Simulation summary

SevenNet-0 (machine-learned potential) run on BaMg2O8P2 (P-3, no. 147) finished: stiffness matrix element C44 = 21.57 GPa, Voigt-Reuss-Hill Poisson ratio ν_VRH = 0.335, polycrystalline longitudinal sound velocity = 5.652 km s⁻¹, transverse wave speed cT in a polycrystalline solid = 2.816 km s⁻¹, Debye characteristic temperature from elastic data = 375.1 K
MACE-MPA-0 (machine-learned potential) run on BrCl5Cs2Ge (I4mm, no. 107) finished: stiffness matrix element C44 = 4.71 GPa, Voigt-Reuss-Hill Poisson ratio ν_VRH = 0.204, polycrystalline longitudinal sound velocity = 1.993 km s⁻¹, transverse wave speed cT in a polycrystalline solid = 1.215 km s⁻¹, Debye characteristic temperature from elastic data = 122.6 K
DFT (PBEsol) run on As3Ga5PSb (R3m, no. 160) finished: stiffness matrix element C44 = 35.94 GPa, Voigt-Reuss-Hill Poisson ratio ν_VRH = 0.253, calculated Vickers hardness (empirical relation) = 5.950 GPa, polycrystalline longitudinal sound velocity = 4.793 km s⁻¹, transverse wave speed cT in a polycrystalline solid = 2.758 km s⁻¹, Debye characteristic temperature from elastic data = 319.4 K
PET-OMat-S (machine-learned potential) run on Ge2LaPd4 (P42/mnm, no. 136) finished: stiffness matrix element C44 = 56.77 GPa, Voigt-Reuss-Hill Poisson ratio ν_VRH = 0.345, polycrystalline longitudinal sound velocity = 4.360 km s⁻¹, transverse wave speed cT in a polycrystalline solid = 2.121 km s⁻¹, Debye characteristic temperature from elastic data = 270.2 K
PET-MAD-S 1.6 (machine-learned potential) run on Ga4LaTi2 (I4/mmm, no. 139) finished: stiffness matrix element C44 = 35.35 GPa, Voigt-Reuss-Hill Poisson ratio ν_VRH = 0.269
MACE-MPA-0 (machine-learned potential) run on Hf3Ta4C7 (R-3m) finished: stiffness matrix element C44 = 236.7 GPa, Voigt-Reuss-Hill Poisson ratio ν_VRH = 0.232
EAM (force field) run on CuPt8 (I4/mmm, no. 139) finished: stiffness matrix element C44 = 91.53 GPa, Voigt-Reuss-Hill Poisson ratio ν_VRH = 0.381
MACE-MPA-0 (machine-learned potential) run on Mg7Sn (I4/mmm, no. 139) finished: stiffness matrix element C44 = 17.56 GPa, Voigt-Reuss-Hill Poisson ratio ν_VRH = 0.322, polycrystalline longitudinal sound velocity = 4.789 km s⁻¹, transverse wave speed cT in a polycrystalline solid = 2.454 km s⁻¹, Debye characteristic temperature from elastic data = 287.9 K
SevenNet-0 (machine-learned potential) run on Cl2IK (P63/mmc, no. 194) (remark: doubtful: it relaxed to a cell whose proportions differ from the given one's by over 8%) finished: stiffness matrix element C44 = 0.59 GPa, Voigt-Reuss-Hill Poisson ratio ν_VRH = 0.442, polycrystalline longitudinal sound velocity = 2.312 km s⁻¹, transverse wave speed cT in a polycrystalline solid = 0.743 km s⁻¹, Debye characteristic temperature from elastic data = 71.45 K
MACE-MPA-0 (machine-learned potential) run on Al4MnPt2 (R-3m, no. 166) finished: stiffness matrix element C44 = 59.67 GPa, Voigt-Reuss-Hill Poisson ratio ν_VRH = 0.292, polycrystalline longitudinal sound velocity = 5.152 km s⁻¹, transverse wave speed cT in a polycrystalline solid = 2.793 km s⁻¹, Debye characteristic temperature from elastic data = 373.1 K
DFT (PBEsol) run on Pb4Se4SnTe (R-3m, no. 166) finished: stiffness matrix element C44 = 47.69 GPa, Voigt-Reuss-Hill Poisson ratio ν_VRH = 0.263, polycrystalline longitudinal sound velocity = 3.369 km s⁻¹, transverse wave speed cT in a polycrystalline solid = 1.911 km s⁻¹, Debye characteristic temperature from elastic data = 206.1 K [experimental value: Pb0.8Sn0.2Se0.8Te0.2 (alloy, Fm-3m): Debye temperature 189.3 K (from elastic constants, from measured sound speeds)]
PET-OMat-S (machine-learned potential) run on Pd4W (I4/m, no. 87) finished: stiffness matrix element C44 = 118.9 GPa, Voigt-Reuss-Hill Poisson ratio ν_VRH = 0.327, polycrystalline longitudinal sound velocity = 4.795 km s⁻¹, transverse wave speed cT in a polycrystalline solid = 2.432 km s⁻¹, Debye characteristic temperature from elastic data = 328.0 K